Zr₄PtZn [Cmmm] by HSE06 → computed band gap 0.00 eV
Cs₂GaCl₅ [I4mm] by r2SCAN+D4 (remark: without LO-TO splitting) → highest zone-center phonon frequency 346 cm-1
Ga₂Al₄P₃As₃ [P4̄m2] by PET-MAD-S 1.6+D3(BJ) (machine-learned potential) (remark: without LO-TO splitting) → highest zone-center phonon frequency 468 cm-1
RbHgF [P4/nmm], on the lattice of CsHgF by B3PW91 → computed smallest direct gap 3.174 eV
Pd₉CdIn₂ [P3̄m1] by LDA → volume 15.2 Å³/atom
Ga2AlBAs4 [P-42m] by PET-OMAD-S (machine-learned potential) → volume 20.2 Å³/atom
Pb₃ZnSeTe₃ [Cm] by r2SCAN → volume 33.3 Å³/atom
Ba₄RhAsCl₂ [P2/m] by EV93 → mean electron effective mass 0.59 m_e
BaAu₂Zn₂ [I4/mmm] by SOGGA → computed band gap 0.00 eV
CsCoSe₂ [C2/m] by PBEsol+DMFT → largest lasting moment of a d shell in the paramagnet 0.000 μB, largest instantaneous moment of a d shell 1.323 μB
SiGe₄C [P3m1], P = 3 GPa by AM05+SOC → density of states within about 0.2 eV of the Fermi level 0.087 states/eV per atom
lutetium phosphate [P4/nbm] by r2SCAN → formation energy -3.16 eV/atom; vs observed: LuPO4 (I41/amd): formation enthalpy -1956 kJ/mol (powder, 298.15 K, oxide-melt solution calorimetry)